DFT results

Q: What does DFT-PBEsol give for a slab cut parallel to the (110) plane of CdZnTe2 (around 9 Å in thickness)?
A: The cell length a is 7.670 angstrom, the cell length b is 7.670 angstrom, the mean nearest-neighbour (NN) spacing is 2.642 angstrom and the thickness t measured between outermost atomic centres is 7.320 angstrom.

Q: What does MACE-MPA-0 (machine-learned potential) give for a P-for-C substitution in niobium subcarbide [P-3m1] (on 1 of 9 sublattice sites)?
A: The substitution energy E_sub is 0.88 eV.

Task: estimate the PBE+D3(BJ) result for a N-for-O substitution (site 1 of 3) in GeSi3O8 [C2/m] (dopant: N, 6.25%).
Answer: theoretical largest eigenvalue gap in the neighborhood of the Fermi level 2.776 eV and theoretical energy separation between the highest filled and lowest empty states 0.614 eV

Task: estimate the DFT (LDA) result for SnGe(010) surface [Imm2] (7.2 Å slab, dangling bonds saturated with H).
Answer: theoretical minimum direct band gap 0.349 eV

Q: What does HSE06@PBE give for Pb3SiGe2Cl18 [R32]?
A: The theoretical energy gap is 3.12 eV.

Task: estimate the DFT-PBEsol result for a neutral Te vacancy in trigonal tellurium [P3221] (simulation box of 27 atoms).
Answer: maximum atomic displacement in the host lattice 0.652 angstrom

Task: estimate the PET-OMAD-S (machine-learned potential) result for Hf4AgZnAl2Ga4 [P-1].
Answer: average volume per atom 16.6 Å³/atom

Task: estimate the HSE06@PBE result for a neutral Cd self-interstitial in MgCdZn2O4 [P3m1] (simulation box of 32 atoms).
Answer: theoretical largest eigenvalue gap in the neighborhood of the Fermi level 1.203 eV and theoretical energy separation between the highest filled and lowest empty states 0.853 eV

Q: What does DFT-PBE give for a N-for-O substitution (site 1 of 8) in silicon dioxide [P1] (on 1 of 16 sublattice sites)?
A: The cell length a is 4.987 angstrom, the cell length b is 7.155 angstrom, the c-axis lattice parameter is 7.196 angstrom, the doped-site bond distance d_avg, averaged over the 2 nearest neighbours is 1.734 angstrom and the relative change in volume per atom is 0.752 %.

Task: estimate the DFT (LDA) result for Be3ZnSTeSe2(010) surface [Cm] (t_film = 7.6 Å).
Answer: EA 4.28 eV

Q: What does DFT (LDA) give for a two-dimensional crystal of MgCdCl4 [P2/c] (2-layer stack)?
A: The valence band maximum below the vacuum level is 8.12 eV.

Task: estimate the DFT-PBE result for In substituting for Pd in PdNi [R-3m] (12.5% In).
Answer: density of states within about 0.4 eV of the Fermi energy 1.321 states/eV per atom, near-EF spin polarization -56.62 % and highest spin moment of any atom 0.745 μB

Task: estimate the DFT-r2SCAN result for Br substituting for Se in defect chalcopyrite HgGa2Se4 [I-4] (1 in 20).
Answer: cell length a 5.916 angstrom, c-axis lattice parameter 10.73 angstrom, doped-site bond distance d_avg, averaged over the 3 nearest neighbours 2.772 angstrom and relative change in volume per atom 2.593 %

Q: What does MACE-MPA-0 (machine-learned potential) give for BaSrO2 [P4/mmm]?
A: The max. Γ phonon freq. (computed cell) is 260.9 cm-1.

Task: estimate the MACE-MPA-0+D3(BJ) (machine-learned potential) result for GaAl2AsP2 [Imm2].
Answer: average volume per atom 21.0 Å³/atom

Q: What does DFT-PBE give for an In-for-Zn substitution (next to 4 S) in Zn2SSe [P-4m2] (on 1 of 16 sublattice sites)?
A: The substitution energy E_sub is 1.54 eV.

Task: estimate the PET-OMat-S (machine-learned potential) result for a Ga-for-Sn substitution in inverse spinel magnesium orthostannate [Imma] (on 1 of 4 sublattice sites).
Answer: substitution energy E_sub 1.41 eV

Task: estimate the HSE06@PBE result for the (11-20) surface of In2GaP3 [P3m1] (6.1 Å film).
Answer: theoretical minimum direct band gap 1.511 eV

Task: estimate the PBE0@PBE result for HfSn3Ge2Si2O16 [C2].
Answer: theoretical energy gap 4.58 eV

Q: What does DFT (LDA) give for La2SO6(001) surface [C2/c] (t_film = 8.1 Å)?
A: The theoretical minimum direct band gap is 4.233 eV.
In experiments on bulk La2SO6 (monoclinic, C2/c), the band gap is 5.3 eV.

Q: What does DFT-PBE give for stannic oxide(0001) surface [P3121] (t_film = 8.3 Å)?
A: The valence band maximum below the vacuum level is 7.36 eV.
Measurements on SnO2 (rutile, P42/mnm) find an ionisation energy of 8.5 eV.

Task: estimate the DFT-PBEsol result for YSc2In2N5 [Immm].
Answer: average volume per atom 12.4 Å³/atom

Task: estimate the rVV10 result for a neutral missing Te atom (site 2 of 4) in SnGe4SeTe4 [Cm] (30-atom simulation cell, with respect to the elemental phases).
Answer: formation energy E_f 2.43 eV

Q: What does DFT-PBEsol give for In3Ga2As4Sb(100) surface [Imm2] (t_film = 4.2 Å)?
A: The surface energy is 0.45 J/m².